First-principles data

compound & space group & theory & remark & result & expt. \\
\hline
orthorhombic Ru$_{11}$Mo & Pmm2 & DFT-PBE & - & density 12.02 g/cm³; mean distance to the nearest neighbour 2.657 Å; lattice constant a 2.729 Å; lattice constant b 12.93 Å; lattice constant c 4.727 Å; mean distance from the Mo site to its 12 nearest neighbours 2.711 Å & - \\
rhombohedral GaPb & R-3m & DFT-PBE & - & density 8.668 g/cm³; mean distance to the nearest neighbour 3.263 Å; lattice constant a 3.439 Å; lattice constant c 15.53 Å; mean distance from the Ga site to its 12 nearest neighbours 3.351 Å & - \\
TiSSe & P3m1 & PBE+D3(BJ) & - & density 4.467 g/cm³; mean distance to the nearest neighbour 2.480 Å; lattice constant a 3.379 Å; lattice constant c 23.90 Å; mean distance from the Ti site to its 6 nearest neighbours 2.494 Å & - \\
hexagonal ordered Ta$_{0.5}$Nb$_{0.5}$C & P-6m2 & DFT-PBEsol & - & density 9.589 g/cm³; mean distance to the nearest neighbour 2.124 Å; lattice constant a 3.678 Å; lattice constant c 4.402 Å; mean distance from the C site to its 4 nearest neighbours 2.143 Å & - \\
rhombohedral YAgOS & R3m & DFT-PBEsol & - & density 5.993 g/cm³; mean distance to the nearest neighbour 2.380 Å; lattice constant a 3.743 Å; lattice constant c 16.77 Å; mean distance from the S site to its 3 nearest neighbours 2.502 Å & - \\
hexagonal ReWTe$_{4}$ & P-6m2 & rev-vdW-DF2 & - & density 9.226 g/cm³; mean distance to the nearest neighbour 2.720 Å; lattice constant a 3.621 Å; lattice constant c 13.96 Å; mean distance from the Re site to its 6 nearest neighbours 2.691 Å & - \\
Sr2MgWO6 & Fm-3m & DFT-PBEsol & - & density 6.461 g/cm³; mean distance to the nearest neighbour 2.102 Å; lattice constant a 7.899 Å; shortest distance from W to another atom 1.915 Å & - \\
monoclinic SiC & Cc & DFT-PBEsol & - & density 3.076 g/cm³; mean distance to the nearest neighbour 1.751 Å; lattice constant a 9.518 Å; lattice constant b 5.386 Å; lattice constant c 5.067 Å; β of the conventional cell 90.15 ° & SiC (6H, P63mc): density = 3.22 g/cm³ (ceramic, 298 K, hot-pressed SiC-N grade, minor sintering additives, about 0.6 wt% O) \\
SbNiO3 & R3c & DFT-PBEsol & not the ground state & density 6.617 g/cm³; mean distance to the nearest neighbour 2.043 Å; lattice constant a 5.289 Å; lattice constant c 14.20 Å; mean distance from the Sb site to its 6 nearest neighbours 2.128 Å & - \\
Al2AsSb & P3m1 & DFT-PBEsol & - & density 3.997 g/cm³; mean distance to the nearest neighbour 2.529 Å; lattice constant a 4.177 Å; mean distance from the Al site to its 4 nearest neighbours 2.569 Å & - \\
monoclinic WNb$_{3}$C$_{2}$N$_{2}$ & Pm & DFT-r2SCAN & - & density 9.775 g/cm³; mean distance to the nearest neighbour 2.199 Å; lattice constant a 5.142 Å; lattice constant b 2.970 Å; lattice constant c 5.724 Å; β of the conventional cell 90.07 ° & - \\
orthorhombic Nb$_{3}$Al$_{5}$ & Pmmm & DFT-PBEsol & - & density 5.356 g/cm³; mean distance to the nearest neighbour 2.747 Å; lattice constant a 3.839 Å; lattice constant b 4.023 Å; lattice constant c 8.303 Å; mean distance from the Nb site to its 12 nearest neighbours 2.845 Å & - \\
tetragonal SnF$_{2}$ & P4$_{2}$/mnm & DFT-PBE & - & density 4.380 g/cm³; mean distance to the nearest neighbour 2.404 Å; lattice constant a 5.552 Å; lattice constant c 3.855 Å; shortest distance from Sn to another atom 2.404 Å & SnF2 (monoclinic, C2/c): density = 4.85 g/cm³ \\
2H-GaP & - & DFT-PBE & - & density 4.004 g/cm³; mean distance to the nearest neighbour 2.382 Å; lattice constant a 3.883 Å; lattice constant c 6.398 Å; mean distance from the P site to its 4 nearest neighbours 2.385 Å & GaP (F-43m): density = 4.1 g/cm³; GaP (P63mc): a = 3.839, c = 6.34 Å (nanostructure, powder X-ray diffraction) \\
orthorhombic PtNi$_{3}$ & Pmmm & DFT-PBE & - & density 12.60 g/cm³; mean distance to the nearest neighbour 2.508 Å; lattice constant a 2.641 Å; lattice constant b 3.574 Å; lattice constant c 5.182 Å; mean distance from the Pt site to its 12 nearest neighbours 2.611 Å & - \\
hexagonal ZrTaN$_{2}$ & P-6m2 & DFT (LDA) & - & density 11.46 g/cm³; mean distance to the nearest neighbour 2.202 Å; lattice constant a 3.021 Å; lattice constant c 5.505 Å; mean distance from the Zr site to its 6 nearest neighbours 2.264 Å & - \\